DFT results

formula	space group	case	functional	remark	result	experiment
PtNiSi2	Pmc21	-	PBEsol	-	a 3.451 Å; cell parameter along the b axis 5.777 Å; unit cell dimension c 5.348 Å; crystallographic density D<sub>x</sub> 9.655 g/cm3; avg. NN distance r<sub>NN</sub> 2.318 Å; smallest first-neighbour distance of nickel 2.295 Å	-
FeCo7	Cmm2	-1% uniaxial strain along [010]	PBE	-	magnetization M 1.70 μB/atom	-
Fe<sub>5</sub>Sn<sub>2</sub>As	No. 55	-	PBE	-	cell volume per atom 14.4 Å³/atom	-
zinc-blende Si<sub>0.5</sub>Ge<sub>0.5</sub>	No. 216	shear strain of +3.38% between the [110] and [001] directions	GFN1-xTB (tight binding)	-	strain energy per atom 4.070 meV per atom; shearing stress 1.641 GPa	-
Tb3Ni3Ge4	I-43d	-	PBE	-	a 9.080 Å	-
In3GaSb4	P3m1	-	PBE+D3(BJ)	doubtful: it includes the strain energy of another functional's geometry	E<sub>f</sub> -0.02 eV/atom	-
IrCo3	Pm-3m	-	PBE	-	mean density of states in a window of roughly ±0.2 eV centred on E<sub>F</sub> 1.498 states/eV per atom; average Fermi velocity 2.730 10⁵ m/s; DOS spin polarization near E<sub>F</sub> -33.68 %; largest on-site spin moment 1.577 Bohr magnetons	-
CuAlO<sub>2</sub> (copper aluminum oxide)	No. 123	-	PBE+D3(BJ)	-	crystallographic density D<sub>x</sub> 4.848 g/cm3; avg. NN distance r<sub>NN</sub> 1.959 Å; a 3.610 Å; avg. NN distance at the Al site (4 neighbors) 1.805 Å	CuAlO2 (rhombohedral, R-3m): density 5.104 g/cm³ (X-ray)
ordered Cs<sub>0.5</sub>Li<sub>0.5</sub>Cl<sub>0.5</sub>Br<sub>0.5</sub>	No. 160	under 1 GPa	PBE	-	a 4.224 Å; unit cell dimension c 22.82 Å; crystallographic density D<sub>x</sub> 3.606 g/cm3; avg. NN distance r<sub>NN</sub> 2.942 Å; smallest first-neighbour distance of bromine 2.810 Å; longest Br bond length in the first coordination shell 2.810 Å	-
AuPdSn<sub>2</sub>	No. 164	constrained to the AuInSn<sub>2</sub> lattice	r2SCAN+rVV10	-	mean density of states in a window of roughly ±0.2 eV centred on E<sub>F</sub> 0.423 states/eV per atom; average Fermi velocity 8.602 10⁵ m/s	-
KNbO<sub>3</sub> (potassium niobate)	No. 38	-	GW (G₀W₀@PBE)	-	theoretical E<sub>gap</sub> 3.18 eV	-
InGaAl5As7	No. 8	uniaxial strain ∥ [010]: +1%	PBE	-	longest Al bond length in the first coordination shell 2.505 Å; average Poisson strain -0.243 %	-
beta-lead fluoride	-	+3% biaxial strain parallel to (111)	PBEsol	-	minimum optical phonon frequency ω<sub>min</sub> at the Γ point (imaginary modes negative) 78.23 cm⁻¹; relative permittivity ε<sub>r</sub> (electronic contribution, averaged over directions) 3.376; n<sub>∞</sub> (orientational average) 1.837; birefringence Δn (n<sub>e</sub> − n<sub>o</sub>) 0.008	unstrained PbF2 (Fm-3m): refractive index 1.7722 (at 550 nm, 293 K); unstrained PbF2 (fluorite, Fm-3m): electronic permittivity 2.9 (approximate value)
MoWCo4	F-43m	-	PBEsol	-	cell volume per atom 11.6 Å³/atom	-
ordered Ga<sub>0.75</sub>In<sub>0.25</sub>N	No. 166	under 20 GPa	PBEsol	-	cell volume per atom 9.4 Å³/atom	-
cobalt blue (CoAl<sub>2</sub>O<sub>4</sub>)	-	+3.6% (001) biaxial strain, out-of-plane dimension fixed	PET-OMat-S (machine-learned potential)	-	strain energy per atom 30.26 meV per atom; mean in-plane stress (negative in compression) 12.74 GPa	-
rock-salt indium arsenide	No. 225	-	r2SCAN	-	mean density of states in a window of roughly ±0.2 eV centred on E<sub>F</sub> 0.546 states/eV per atom; average Fermi velocity 7.835 10⁵ m/s; Hill shear modulus 33.78 GPa; aggregate Young's modulus Y (VRH) 87.82 GPa; elastic tensor component C<sub>11</sub> 148.7 GPa; elastic tensor component C<sub>12</sub> 35.38 GPa	InAs (F-43m): shear modulus 28 GPa, Young's modulus 74 GPa
ordered Sn<sub>0.5</sub>Ge<sub>0.5</sub>O<sub>2</sub>	No. 65	-1.2% strain applied along the [010] axis	rigid-ion Morse (force field)	-	cell volume per atom 10.5 Å³/atom	-
IrNiSi	P63/mmc	-	PET-OMat-S (machine-learned potential)	-	elastic tensor component C<sub>44</sub> 100.1 GPa	-
SnTiWTe<sub>6</sub>	No. 8	-	PET-OMat-S (machine-learned potential)	-	E<sub>f</sub> -0.25 eV/atom	-
PtSeTe	P3m1	at 1.5 GPa	PBE+D3(BJ)	-	volumetric change -1.920 %	-
HgZn2Te3	P63mc	-	r2SCAN	-	cell volume per atom 30.8 Å³/atom	-
ordered Sn<sub>0.2</sub>Si<sub>0.3</sub>Ge<sub>0.5</sub>	No. 160	-	PET-OMAD-S (machine-learned potential)	-	Hill shear modulus 30.51 GPa; aggregate Young's modulus Y (VRH) 78.60 GPa; Poisson's ratio (Voigt–Reuss–Hill average) 0.288; hardness (Vickers, empirical estimate) 4.607 GPa; polycrystalline longitudinal sound velocity 4.649 km s⁻¹; speed of sound (shear waves, polycrystal) 2.537 km s⁻¹	-
ordered Rb<sub>0.5</sub>Li<sub>0.5</sub>Au	No. 123	-	PET-MAD-S 1.6 (machine-learned potential)	-	Hill shear modulus 12.00 GPa; aggregate Young's modulus Y (VRH) 31.61 GPa; elastic tensor component C<sub>11</sub> 30.99 GPa; elastic tensor component C<sub>12</sub> 22.94 GPa; elastic tensor component C<sub>13</sub> 21.33 GPa; elastic tensor component C<sub>33</sub> 87.22 GPa	-
ordered In<sub>0.2</sub>Ga<sub>0.8</sub>As<sub>0.2</sub>Sb<sub>0.8</sub>	No. 160	+0.5% biaxial strain parallel to (11-20)	PET-MAD-S 1.6 (machine-learned potential)	-	strain energy per atom 0.425 meV per atom; mean in-plane stress (negative in compression) 0.489 GPa	-
Li<sub>2</sub>MgV<sub>3</sub>O<sub>8</sub>	No. 159	-	PBE+U	-	largest on-site spin moment 1.030 Bohr magnetons	-
In5AlN6	P31m	-	SCAN	-	cell volume per atom 14.5 Å³/atom	-
GaAlSbBi	No. 156	-	PET-OMat-S (machine-learned potential)	-	cell volume per atom 31.9 Å³/atom	-
Nb<sub>2</sub>TiVS<sub>8</sub>	No. 8	+3% biaxial strain parallel to (001)	PBEsol	-	magnetization M 0.11 μB/atom	-
NaBaZrBiO<sub>6</sub>	No. 129	uniaxial strain ∥ [110]: -1.5%, transverse dimensions constant	PBE	-	electron effective mass m* 0.38 m_e	-
TiSSe	-	sheet	PBEsol	doubtful: it includes the strain energy of another functional's geometry	E<sub>f</sub> -1.22 eV/atom	-
TlInAsBr	No. 69	+1% biaxial strain parallel to (100)	PET-OMat-S (machine-learned potential)	-	strain energy per atom 0.702 meV per atom; mean in-plane stress (negative in compression) 0.402 GPa	-